First-principles data

Crystal & Space group & Case & Theory & Work function [eV] & experiment \\
\hline
(1 0 3)-oriented CsPt$_2$P$_2$ surface & I4/mmm, no. 139 & - & r²SCAN & 3.23 & - \\
(2 1 0)-oriented NaCl-type tin monoarsenide surface & - & - & r²SCAN & 4.48 & - \\
(0001)-oriented BaLa$_2$Au$_3$Ge$_3$ surface & P$\bar{6}$m2, no. 187 & - & GGA-PBE & 1.65 & - \\
(1 0 3)-oriented Li$_2$BaPt$_2$ surface & I4/mmm, no. 139 & - & r²SCAN & 3.17 & - \\
(1 1 0)-oriented Sc$_3$Ir surface & Pm$\bar{3}$m, no. 221 & - & GGA-PBE & 2.76 & - \\
(1 1 1)-oriented Hf$_2$ReAu surface & Fm$\bar{3}$m, no. 225 & - & r²SCAN+rVV10 & 3.92 & - \\
(1 1 1)-oriented C15 LaOs$_2$ surface & - & - & r²SCAN & 2.35 & - \\
ThBe2 & P6/mmm & (11-22) surface & r²SCAN & 3.46 & - \\
(1 1 0)-oriented cubic lutetium dihydride surface & - & - & GGA-PBE & 2.01 & - \\
LiBaPd & P63/mmc & (11-20) surface & r²SCAN & 2.51 & - \\
(0 0 1)-oriented Ca$_2$Pd$_2$Ag surface & Immm, no. 71 & - & r²SCAN & 2.24 & - \\
(1 0 0)-oriented rock-salt thorium(IV) carbide surface & - & - & GGA-PBE & 2.88 & - \\
(1 0 3)-oriented ThCu$_2$Si$_2$ surface & I4/mmm, no. 139 & - & r²SCAN & 3.78 & - \\
(0 0 1)-oriented BaSrIrAg surface & Pmmn, no. 59 & - & GGA-PBE & 2.19 & - \\
(0001)-oriented YZr$_2$W$_3$Re$_3$ surface & P$\bar{3}$m1, no. 164 & - & r²SCAN & 2.50 & - \\
(11$\bar{2}$3)-oriented HgIn surface & R$\bar{3}$m, no. 166 & - & GGA-PBE & 3.92 & - \\
(0001)-oriented Hf$_4$Hg$_2$CN$_2$ surface & P$\bar{3}$m1, no. 164 & - & r²SCAN+rVV10 & 4.63 & - \\
(0001)-oriented alpha-scandium surface & - & - & GGA-PBE & 3.52 & Sc (P63/mmc): work function 3.5 eV \\
(21$\bar{3}$0)-oriented Li$_2$Ir surface & P6/mmm, no. 191 & - & GGA-PBE & 3.59 & - \\
(1 0 0)-oriented Ir$_2$BeSi surface & Fm$\bar{3}$m, no. 225 & - & GGA-PBE & 4.62 & - \\
(1 0 0)-oriented beta-zirconium surface & Im$\bar{3}$m, no. 229 & - & r²SCAN & 3.16 & Zr (β (bcc), Im-3m): work function 4 eV (polycrystal) \\
rock-salt ScAs & Fm-3m & (100) surface & r²SCAN+rVV10 & 4.39 & - \\
BaPtZn & P63/mmc & (10-12) surface & r²SCAN+rVV10 & 2.89 & - \\
(0001)-oriented hcp lutecium surface & - & - & GGA-PBE & 3.41 & Lu (P63/mmc): work function 3.3 eV (experimental value quoted from Michaelson's 1977 compilation) \\
Th2CN & I41/amd & (001) surface & r²SCAN & 1.71 & - \\
NbP2 & Cmc21 & (010) surface & r²SCAN & 5.39 & - \\
(0 0 1)-oriented Ni$_3$Pt$_2$Be$_2$ surface & I4/mmm, no. 139 & spin-unpolarized & GGA-PBE & 5.63 & - \\
(2 1 2)-oriented IrPtSi surface & Pnma, no. 62 & - & r²SCAN & 5.13 & - \\
(0 0 1)-oriented Sc$_2$Ru surface & I4/mmm, no. 139 & - & GGA-PBE & 3.18 & - \\
(10$\bar{1}$7)-oriented Er$_5$Pt$_4$ surface & R$\bar{3}$m, no. 166 & - & r²SCAN & 3.17 & - \\
hcp Hf & P63/mmc & (10-11) surface & r²SCAN & 3.94 & Hf (P63/mmc): work function 3.65 eV \\
Zr3Nb2Ga4 & P63/mcm & (11-20) surface & r²SCAN & 3.66 & - \\